formula & space group & method & result & experimental value \\
\hline
triiron silicide & Fm$\bar{3}$m, cubic & r2SCAN+D4 & longitudinal sound velocity 5.87 km s⁻¹; transverse sound velocity 2.76 km s⁻¹; Debye temperature θ$_{D}$ 375 K & Debye temperature 435 K \\
zinc-blende aluminium arsenide & F$\bar{4}$3m, cubic & OFR2 & longitudinal sound velocity 5.94 km s⁻¹; transverse sound velocity 3.37 km s⁻¹; Debye temperature θ$_{D}$ 390 K & longitudinal speed of sound 5.7 km/s (approximate, derived from GaAs/AlAs superlattice line frequencies with elastic model, along growth axis, Raman folded acoustic phonons), Debye temperature 417 K (sphalerite) \\
tetraboron carbide & Cm, monoclinic & MS2 & longitudinal sound velocity 14.5 km s⁻¹; transverse sound velocity 9.16 km s⁻¹; Debye temperature θ$_{D}$ 1551 K & B4C (R-3m): longitudinal speed of sound 14500 m/s (ceramic, sintered), transverse speed of sound 8.77 km/s (ceramic, 298 K, hot-pressed, 97% purity, about 99% dense, unstressed, ultrasonic pulse-echo), Debye temperature 1370 K (calorimetric) \\
alpha-zirconium & P6$_{3}$/mmc, hexagonal & revPBE+D3 & longitudinal sound velocity 4.63 km s⁻¹; transverse sound velocity 2.27 km s⁻¹; Debye temperature θ$_{D}$ 269 K & longitudinal speed of sound 4.648 km/s, transverse speed of sound 2250 m/s (hexagonal, 298 K), Debye temperature 291 K (α (hcp)) \\
filled skutterudite EuRu$_{4}$Sb$_{12}$ & - & r2SCAN+D3 & longitudinal sound velocity 4.60 km s⁻¹; transverse sound velocity 2.52 km s⁻¹; Debye temperature θ$_{D}$ 289 K & Debye temperature 262 K (filled skutterudite, single crystal, calorimetric, with separate Einstein mode) \\
Cr2AlC MAX phase & P63/mmc & r²SCAN & longitudinal sound velocity 8.11 km s⁻¹; Debye temperature θ$_{D}$ 737 K & longitudinal speed of sound 8000 m/s (approximate, from two later studies), Debye temperature 673 K (211 MAX phase, calorimetric) \\
3C-SiC & F-43m & rVV10 & longitudinal sound velocity 12.1 km s⁻¹; transverse sound velocity 7.76 km s⁻¹; Debye temperature θ$_{D}$ 1145 K & longitudinal speed of sound 11.2 km/s (cubic), Debye temperature 1200 K (3C); SiC (phase not stated): transverse speed of sound 7.27 km/s \\
β-pyrochlore CsOs$_{2}$O$_{6}$ & - & RPBE & longitudinal sound velocity 5.67 km s⁻¹; transverse sound velocity 3.33 km s⁻¹; Debye temperature θ$_{D}$ 442 K & Debye temperature 232 K (β-pyrochlore) \\
yttrium nickel silicide (YNiSi$_{3}$) & Cmmm, orthorhombic & vdW-DF3-opt2 & longitudinal sound velocity 7.15 km s⁻¹; transverse sound velocity 4.31 km s⁻¹; Debye temperature θ$_{D}$ 559 K & Debye temperature 466 K (orthorhombic Cmmm, single crystal, calorimetric, thermal relaxation calorimetry) \\
KAl$_{3}$(SO$_{4}$)$_{2}$(OH)$_{6}$ & R$\bar{3}$m, rhombohedral & optB88-vdW & longitudinal sound velocity 7.02 km s⁻¹; transverse sound velocity 4.37 km s⁻¹; Debye temperature θ$_{D}$ 668 K & - \\
YAG (yttrium aluminium garnet) & - & r²SCAN & longitudinal sound velocity 8.64 km s⁻¹; transverse sound velocity 5.00 km s⁻¹; Debye temperature θ$_{D}$ 747 K & longitudinal speed of sound 8.6 km/s (garnet, single crystal), transverse speed of sound 4.94 km/s (garnet, 298 K, zero-pressure intercept of fit to high-pressure data, sideband fluorescence), Debye temperature 754 K (cubic, single crystal) \\
rock-salt NaCl & Fm$\bar{3}$m, cubic & r²SCAN & longitudinal sound velocity 4.89 km s⁻¹; transverse sound velocity 2.86 km s⁻¹; Debye temperature θ$_{D}$ 336 K & longitudinal speed of sound 4780 m/s, or 4.78 km/s, transverse speed of sound 2.63 km/s (halite, isotropic polycrystal average), Debye temperature 308 K (calorimetric, from low-temperature specific heat) \\
haydeeite (Cu$_{3}$Mg(OH)$_{6}$Cl$_{2}$) & - & BEEF-vdW & longitudinal sound velocity 4.65 km s⁻¹; transverse sound velocity 2.67 km s⁻¹; Debye temperature θ$_{D}$ 382 K & - \\
lutetium nickel borocarbide & I4/mmm, tetragonal & LAK & longitudinal sound velocity 6.03 km s⁻¹; transverse sound velocity 3.15 km s⁻¹; Debye temperature θ$_{D}$ 468 K & Debye temperature 360 K (calorimetric, specific heat) \\
RbOs2O6 & Fd-3m & revPBE+D3 & longitudinal sound velocity 5.87 km s⁻¹; transverse sound velocity 3.44 km s⁻¹; Debye temperature θ$_{D}$ 463 K & Debye temperature 230 K (beta-pyrochlore, powder, 1 K, calorimetric, specific heat) \\
K$_{4}$Si$_{23}$ clathrate & - & MS2 & longitudinal sound velocity 8.22 km s⁻¹; transverse sound velocity 4.97 km s⁻¹; Debye temperature θ$_{D}$ 603 K & Debye temperature 577 K (type-I clathrate) \\
GdRh intermetallic & Pm$\bar{3}$m, cubic & r2SCAN+D4 & longitudinal sound velocity 3.83 km s⁻¹; transverse sound velocity 1.76 km s⁻¹; Debye temperature θ$_{D}$ 217 K & Debye temperature 198 K (CsCl type, polycrystal, calorimetric, heat pulse calorimetry) \\
fluorite cadmium difluoride & Fm$\bar{3}$m, cubic & DFT-LDA & longitudinal sound velocity 5.10 km s⁻¹; transverse sound velocity 2.31 km s⁻¹; Debye temperature θ$_{D}$ 330 K & longitudinal speed of sound 4.829 km/s (fluorite, 295 K, Hill average of single-crystal constants, ultrasonic pulse), transverse speed of sound 2.26 km/s (fluorite, 295 K, Hill average of single-crystal constants, ultrasonic pulse), Debye temperature 322.7 K (fluorite, 295 K, from elastic constants, Hill average of single-crystal constants, ultrasonic pulse) \\
hexagonal tungsten monocarbide & P$\bar{6}$m2, hexagonal & MS2 & longitudinal sound velocity 7.17 km s⁻¹; transverse sound velocity 4.36 km s⁻¹; Debye temperature θ$_{D}$ 656 K & longitudinal speed of sound 7.06 km/s (ceramic, hot-pressed armor-grade), transverse speed of sound 4.18 km/s (ultrasonic), Debye temperature 493 K (calorimetric) \\
rock-salt europous oxide & - & PBE+D3 & longitudinal sound velocity 4.67 km s⁻¹; transverse sound velocity 2.75 km s⁻¹; Debye temperature θ$_{D}$ 361 K & Debye temperature 350 K (single crystal, from elastic constants, from ultrasonic elastic constants at 78 K) \\
zinc telluride & F$\bar{4}$3m, cubic & r²SCAN & longitudinal sound velocity 3.86 km s⁻¹ & longitudinal speed of sound 3.8 km/s (298 K) \\
osmium & P6$_{3}$/mmc, hexagonal & vdW-DF3-opt2 & longitudinal sound velocity 5.88 km s⁻¹; transverse sound velocity 3.47 km s⁻¹; Debye temperature θ$_{D}$ 473 K & longitudinal speed of sound 5750 m/s, or 5.75 km/s (polycrystal, 293 K), transverse speed of sound 3340 m/s, or 3.34 km/s (hcp), Debye temperature 500 K (0 K) \\
hexagonal Sc$_{3}$In & - & revPBE & longitudinal sound velocity 5.04 km s⁻¹; transverse sound velocity 2.95 km s⁻¹; Debye temperature θ$_{D}$ 337 K & Debye temperature 343 K (from elastic constants, sound velocity) \\
naquite (iron monosilicide) & - & GGA-PBE & longitudinal sound velocity 8.02 km s⁻¹; transverse sound velocity 4.73 km s⁻¹; Debye temperature θ$_{D}$ 702 K & Debye temperature 690 K (from elastic constants, ultrasonic elastic constants) \\